Calculated properties

DFT (r2SCAN) run on monoclinic K2Cd2OSe2 in C2/m, (010) in-plane biaxial strain of -3% finished: atomic volume = 24.3 Å³ per atom
hybrid DFT (HSE06) run on rhombohedral ZnGeN2 in R-3m, (10-10) in-plane biaxial strain of -1% finished: calculated minimum direct energy gap = 2.381 eV [lab value: unstrained ZnGeN2 (Pna21): band gap = 3.42 eV (powder)]
hybrid DFT (HSE06) run on monoclinic ordered Cs2Te0.5Se0.5S2 in Cm finished: calculated energy band gap = 2.18 eV
r2SCAN+D3(BJ) run on trigonal Hf2PtS5Se in P3m1, under uniaxial strain of -1% in the [1-100] direction finished: mean transverse strain ε_trans = 0.236 %